Ge<sub>6</sub>MoZr<sub>2</sub> in C222, (0 0 1) surface, thickness t = 6.9 Å; HSE06 hybrid DFT; WF 3.63 eV
TaTi<sub>2</sub>Zn<sub>6</sub> in P6/mmm, (10-10) surface, thickness t = 6.3 Å; DFT (PBEsol); calculated bandgap 0.00 eV
Au<sub>2</sub>Te<sub>2</sub>Y<sub>7</sub> in Imm2, Se substituting for Te (8-fold site), 1 out of 6; r2SCAN+SOC; average DOS within approximately ±0.4 eV of the Fermi level 0.832 states/eV per atom
Hf3Ir2CuAl3 in P31m, Au substituting for Ir, 1 in 6; SCAN (remark: doubtful: it includes the strain energy of another functional's geometry); energy of substitution 0.63 eV
Ag<sub>5</sub>F<sub>4</sub>S in I4/m, (1 0 0) surface, thickness t = 7.8 Å; r2SCAN meta-GGA; calculated bandgap 0.00 eV
TaSn4Se10 in P-3m1, neutral Se vacancy (site 5 of 5), 45-atom cell, from the pure elements; rVV10 (remark: doubtful: the cells may differ in a second way, such as a distortion that only some of them made, so their differences needn't come from the stated change); E<sub>form</sub> 0.86 eV
Ag<sub>3</sub>Mg in P6<sub>3</sub>/mmc; AM05 (remark: doubtful: it includes the strain energy of another functional's geometry); heat of formation -0.16 eV per atom
Rh2AsSb in P21/c; r2SCAN+SOC (remark: doubtful: it includes the strain energy of another functional's geometry); heat of formation -0.50 eV per atom
S<sub>4</sub>Se<sub>2</sub>TiZr<sub>2</sub> in Cm, two-dimensional crystal, thickness 1 layer; HSE06+D3(BJ) (remark: doubtful: it includes the strain energy of another functional's geometry); heat of formation -1.47 eV per atom
Co<sub>2</sub>IrTi in P4/mmm; DFT (PBEsol); average DOS within approximately ±0.4 eV of the Fermi level 1.147 states/eV per atom
CdSSeZn in Pm, neutral vacancy on the Se sublattice (site 1 of 4), 32-atom supercell; DFT-LDA; calculated largest spacing between adjacent energy levels near the Fermi level 1.080 eV; calculated E<sub>gap</sub> (HOMO-LUMO) 1.080 eV; vs observed: Cd0.5Zn0.5S0.5Se0.5 (wurtzite, P63mc): band gap = 2.45 eV (film, 300 K, optical transmission)
hexagonal FeGe in P6/mmm, (10-11) surface, 4.8 Å film; PBEsol+SOC; net spin moment 0.90 μB per atom
AgCaSi<sub>2</sub>Zn in I-4m2, Mg substituting for Ag, 1 out of 5; DFT-LDA (remark: doubtful: it includes the strain energy of another functional's geometry); energy of substitution 0.31 eV
CoRh<sub>2</sub>Se<sub>6</sub> in C2/m, (1 1 0) surface, thickness t = 14.3 Å; HISS; WF 5.57 eV
Ir<sub>4</sub>Nb<sub>5</sub>Zn in P4/mmm, neutral vacancy on the Nb sublattice (site 1 of 3), 40-atom supercell; r2SCAN meta-GGA; average DOS within approximately ±0.4 eV of the Fermi level 0.702 states/eV per atom
CuPt<sub>4</sub> in I4/m, (1 1 0) surface, thickness t = 4.3 Å; r2SCAN+SOC (remark: doubtful: it includes the strain energy of another functional's geometry); surface energy 2.32 J/m²
Al<sub>2</sub>CuNiPt<sub>2</sub> in R3m, neutral H interstitial, 24 atoms per supercell, pure elements as reference; DFT (PBEsol); E<sub>form</sub> -0.06 eV
TiCu6Al6 in C2/m, Zn substituting for Al (site 2 of 3), 1 in 12; r2SCAN meta-GGA; unit-cell edge length a 9.729 angstrom; b-axis length 8.449 angstrom; unit cell dimension c 4.954 angstrom; average bond length at the dopant site (14 nearest neighbors) 2.791 angstrom; relative change in mean atomic volume -0.303 %
CdO<sub>2</sub>Zn in Pna2<sub>1</sub>, (1 0 0) surface, thickness t = 8.8 Å; r2SCAN+rVV10; calculated direct band gap 0.803 eV
HfSe<sub>4</sub>Ti in P2/m; WC; average DOS within approximately ±0.4 eV of the Fermi level 0.287 states/eV per atom
Rh<sub>2</sub>SnTi in I4/mmm, Mn substituting for Ti, 1 out of 8; r2SCAN meta-GGA; energy of substitution 0.80 eV
BaOSr<sub>2</sub> in Fd-3m, neutral O self-interstitial, 32-atom supercell; MS1 (remark: doubtful: the moment doesn't fit the electron count, so bands are partly filled on this k-mesh); total magnetic moment per cell 6.5 μB; largest atomic spin magnetic moment 0.077 μB
BaPtZn3 in I4mm; DFT-LDA; average DOS within approximately ±0.2 eV of the Fermi level 0.471 states/eV per atom
BiSeO3Cl in P212121; MACE-MPA-0+D3(BJ) (machine-learned potential); heat of formation -1.26 eV per atom